Calculated properties

Cd2SeTe in Pmn21 | r²SCAN (remark: without LO-TO splitting) | highest-frequency Γ mode without LO–TO splitting: 180 cm-1
NiCo2Ta in P4/mmm | PET-OMat-S (machine-learned potential) (remark: without LO-TO splitting) | highest-frequency Γ mode without LO–TO splitting: 249 cm-1
copper aluminium disulphide (CuAlS2) in Pm, at 0.5 GPa | r²SCAN+D3(BJ) (remark: without LO-TO splitting) | highest-frequency Γ mode without LO–TO splitting: 433 cm-1; vs experiment: CuAlS2 (I-42d) at ambient pressure: highest zone-centre phonon 446 cm⁻¹ (single crystal, 300 K, Raman scattering)
Ga4Ca2Sr in Immm | HSEsol (remark: doubtful: differences from other cells or methods may come from unequal k-meshes, smearings or other settings; without LO-TO splitting) | highest-frequency Γ mode without LO–TO splitting: 222 cm-1
K3Sc2AlSb3H3 in R3 | PBEsol (remark: without LO-TO splitting) | highest-frequency Γ mode without LO–TO splitting: 1544 cm-1
AlCu2Rh in F-43m | PBEsol (remark: without LO-TO splitting) | highest-frequency Γ mode without LO–TO splitting: 305 cm-1
InBNP in P3m1, at 5 GPa | PBEsol (remark: without LO-TO splitting) | highest-frequency Γ mode without LO–TO splitting: 954 cm-1
Ba2BiSbO6 in R-3 | HISS (remark: without LO-TO splitting) | highest-frequency Γ mode without LO–TO splitting: 744 cm-1
In2Ga2AsP3 in R3m | SevenNet-0 (machine-learned potential) (remark: without LO-TO splitting) | highest-frequency Γ mode without LO–TO splitting: 404 cm-1
K3TeF in Pm-3m | PBEsol (remark: without LO-TO splitting) | highest-frequency Γ mode without LO–TO splitting: 214 cm-1
GaCo2Ge in Fm-3m, +4.5% biaxial strain in the (001) plane, other dimensions held | r²SCAN (remark: without LO-TO splitting) | highest-frequency Γ mode without LO–TO splitting: 190 cm-1
Ag4ZrY in Cmmm | PET-OMat-S (machine-learned potential) (remark: without LO-TO splitting) | highest-frequency Γ mode without LO–TO splitting: 173 cm-1